At the PET-MAD-S 1.6 (machine-learned potential) level, a (112̄0)-oriented ZnSiN₂ surface (space group R3m, no. 160) (6.2 Å thick film) shows an E_surf of 1.26 J m-2.
In experiments on WS2 (R3m), the optical gap is 2.07 eV (3R). At the PBE0@PBE level, 3R-WS2 (space group R3m) shows a calculated band-gap energy of 2.03 eV.
In experiments on Ta (bcc, Im-3m), the mean surface energy is 2.9 J/m² (value for 0 K). At the DFT-r2SCAN level, a (110)-oriented Ta surface (space group Im3̄m, no. 229) (4.6 Å thick film) (remark: doubtful: it includes the strain energy of another functional's geometry) shows an E_surf of 2.57 J m-2.
According to DFT-PBE, Cl substituting for Te in a sheet of HfSeTe (14.3% Cl) has a thickness d from the bottommost to the topmost atom of 3.402 Å, an average distance from the dopant site to its 3 nearest neighbors of 2.703 Å and a relative variation of the area per atom of -1.815 %.
At the DFT-HSE06 level, a (001)-oriented TiGe₂O₆ surface (space group C2/c, no. 15) (5.2 Å thick film) (remark: doubtful: the result may have an error that comes from the set-up or the analysis) shows a valence band maximum below the vacuum level of 8.78 eV.
In experiments on bulk TlI (Cmcm), the band gap is 2.79 eV. At the PBE0@PBE level, the (110) surface of TlI (space group Fm-3m) (7.6 Å film) shows a calculated Eg (direct) of 3.471 eV.
In the lab, bulk ZnSe0.5Te0.5 (alloy, F-43m) shows a band gap of 2.12 eV. According to GLLB-SC, the (11-20) surface of Zn2SeTe (space group P3m1) (6.2 Å film) has a calculated Eg (direct) of 3.676 eV.
At the DFT-PBE level, Al₆GaInP₆As₂ (space group Cm, no. 8) shows a calculated band-gap energy of 1.42 eV.
According to mBJ, AlGaAsSb (space group Pmm2, no. 25) (biaxially strained by -3% in the (001) plane (tetragonal {001})) has a calculated largest Eg near the Fermi energy of 0.706 eV and a calculated gap between the highest occupied and lowest unoccupied levels of 0.706 eV.
Experiment gives CsI (Pm-3m) an ionisation energy of 6.45 eV (photoelectric threshold). According to PBE+rVV10L, a (110)-oriented CsCl-type CsI surface (space group Pm3̄m, no. 221) (6.6 Å thick film) has a valence band maximum below the vacuum level of 5.03 eV.
At the DFT-PBE level, a (100)-oriented RuMoRbAs₂ surface (space group I4̄m2, no. 119) (7.8 Å thick film) shows a DOS within ~0.2 eV of EF of 1.023 states/eV per atom.
In experiments on HfSiO4 (I41/amd), the volume is 10.73 Å³/atom (diffraction). According to MACE-MPA-0 (machine-learned potential), HfSiO₄ (space group Cmmm, no. 65) has a volume per atom of 10.2 Å³/atom.
In experiments on LiNbO3 (R3c), the density is 4.64 g/cm³ (298 K). At the DFT-PBEsol level, LiNbO3 (space group C2/c) shows an a of 5.581 Å, a lattice parameter b of 8.728 Å, a cell length c of 9.814 Å, a crystallographic density Dx of 4.116 g/cm3, an average nearest-neighbour interatomic distance of 1.942 Å and a β (conventional cell) of 93.40 degrees.
According to DFT-PBE, Ni₂Fe₃ (space group I4/mmm, no. 139) has a calculated band-gap energy of 0.00 eV.
At the DFT-PBEsol level, a (112̄0)-oriented PdBi surface (space group P6₃/mmc, no. 194) (4.3 Å thick film) shows a vacuum work function of 3.77 eV.
At the PET-OMAD-S (machine-learned potential) level, the (100) surface of TiWO5 (space group Pmn21) (5.7 Å film) shows an E_surf of 0.67 J m-2.